copper selenite (space group P-1, #2), at 2 GPa by r²SCAN+D4 (remark: not the ground state) -> average volume per atom 12.9 Å3/atom; vs measured: CuSeO3 (P21/c) at ambient pressure: volume = 13.36 Å³/atom (diffraction)